Computed values

PBEsol run on B2AsP (Cm) finished: energy of formation = -0.2 eV/atom
r2SCAN run on In2Ga2NAs3 (P3m1) finished: energy of formation = -0.1 eV/atom
r2SCAN run on Sr2ZnNBi (P21/m) finished: energy of formation = -0.8 eV/atom
r²SCAN+SOC run on CaMg2Ag3 (P4/mmm) finished: energy of formation = -0.2 eV/atom
LDA run on RbKPtC2 (P3m1) finished: energy of formation = 0.0 eV/atom
HSE06 run on MgHg2Zn2Te5 (I-4m2) finished: energy of formation = -0.6 eV/atom
PET-OMAD-S (machine-learned potential) run on NaLiNb2S4 (P-3m1) finished: energy of formation = -1.4 eV/atom
AM05 run on Mn2SnTe4 (Cmmm) (remark: not the ground state; doubtful: it includes the strain energy of another functional's geometry) finished: energy of formation = 0.0 eV/atom
r2SCAN run on LaYCu2O2Te2 (P4mm) finished: energy of formation = -2.0 eV/atom
r2SCAN run on Y3LiCu2 (P4/mmm) finished: energy of formation = -0.1 eV/atom
HSE06 run on TiTa2Pt (Ama2) finished: energy of formation = -0.6 eV/atom
optB88-vdW run on MoRuAg (I4mm) finished: energy of formation = 0.3 eV/atom
PET-OMAD-S+D3(BJ) (machine-learned potential) run on CaPS3 (R-3) finished: energy of formation = -1.2 eV/atom
HSE06 run on Cu3Pd (R-3m) finished: energy of formation = -0.1 eV/atom
HSE06 run on BaLaGa2O6 (Fm-3m) finished: energy of formation = -2.3 eV/atom
LDA run on AgTlSnCl3F3 (P1) (remark: doubtful: it includes the strain energy of another functional's geometry) finished: energy of formation = -1.6 eV/atom
MACE-MPA-0 (machine-learned potential) run on Sc2GeSi2 (P4/mbm) finished: energy of formation = -0.6 eV/atom
RPA@r²SCAN run on HfIn5 (Cmmm) finished: energy of formation = 0.0 eV/atom
HSE06 run on Zr3NbN4 (Pmm2) (remark: doubtful: it includes the strain energy of another functional's geometry) finished: energy of formation = -1.6 eV/atom
PBEsol run on TiRh4Pt (F-43m) finished: energy of formation = -0.1 eV/atom
PBEsol run on HfPtNiAl (F-43m) finished: energy of formation = -0.8 eV/atom
LDA run on ZrMo2C (Cmmm) (remark: doubtful: it includes the strain energy of another functional's geometry) finished: energy of formation = -0.2 eV/atom
RPA@r²SCAN run on vanadium diboride (R-3m) finished: energy of formation = -0.6 eV/atom; vs observed: VB2 (P6/mmm): formation enthalpy -203.7 kJ/mol (298 K, phase equilibria)
r2SCAN run on InGaPSb (Pmn21) finished: energy of formation = -0.3 eV/atom